Computed values

Within AM05, Al3Ru2 in I4/mmm, no. 139 is found to have an energy of formation of -0.67 eV per atom. HfCu6Sb in P4/mmm (on the lattice of HfNi6Sb) was studied in r2SCAN, where its calculated band gap equals 0.00 eV. GeIr in Pnma, no. 62 was studied in PET-OMAD-S (machine-learned potential), where its volume equals 15.4 Å³ per atom. As measured, it has a volume of 15.37 Å³/atom (diffraction). Within PET-OMat-S (machine-learned potential), FeGa4Ir3 in Im-3m, no. 229 is found to have a lowest optical phonon at the zone centre (negative if imaginary) of 92.92 cm⁻¹. Al4Cu5Pt in P3m1, no. 156 was studied in HSE06, where its calculated band gap equals 0.00 eV. GeOTe in P21/m, no. 11 was studied in HSE06 (remark: doubtful: it includes the strain energy of another functional's geometry), where its energy of formation equals -0.51 eV per atom. AuCoGeMn in F-43m, no. 216 (in the MnRhCoGe lattice) was studied in r2SCAN, where its density of states within about 0.2 eV of the Fermi level equals 0.606 states/eV per atom, its mean Fermi velocity equals 3.663 10⁵ m/s, its spin polarisation near the Fermi level equals -50.67 %, its elastic constant C11 equals 146.0 GPa, its elastic constant C12 equals 243.2 GPa and its elastic constant C44 equals 86.03 GPa. Within TASK, MgS5Sr4 in I4/mmm, no. 139 is found to have a mean electron mass of 0.46 electron masses. Within r2SCAN, In3Ga2P5 in C2 is found to have an energy of formation of -0.42 eV per atom. SnO2 in I-42d was studied in LDA (remark: doubtful: it relaxed to a cell whose proportions differ from the given one's by over 8%), where its bulk modulus equals 9 GPa. Experimentally, SnO2 (P42/mnm) has a bulk modulus of 205 GPa. Within v2-sregTM, La4PtSe3 in Cmmm, no. 65 (+1% strain along [010], no Poisson relaxation) is found to have a density of states within about 0.2 eV of the Fermi level of 0.671 states/eV per atom. Within PBEsol, ordered Sr1.5Ca1.5Zn in Pmma, no. 51 is found to have a density of states within about 0.4 eV of the Fermi level of 0.987 states/eV per atom. Within SCAN, BaHfSb2O8 in P-3m1 is found to have a mean electron mass of 0.43 electron masses. Within PBEsol+DMFT, GaMg3Rh4 in P4/mmm, no. 123 is found to have a largest lasting moment of a d shell in the paramagnet of 0.053 μB, a largest instantaneous moment of a d shell of 1.102 μB and a mass enhancement of the quasiparticles of 1.123. Co6BPb2 in P-62m was studied in PBEsol+SOC, where its density of states within about 0.2 eV of the Fermi level equals 1.479 states/eV per atom, its largest spin moment on one atom equals 1.188 μB and its largest orbital moment on one atom, in size equals 0.108 μB. ordered Sn0.25Si0.75O2 in Immm, no. 71 (-2.25% strain along [100], no Poisson relaxation) was studied in PBEsol, where its calculated smallest direct gap equals 3.926 eV.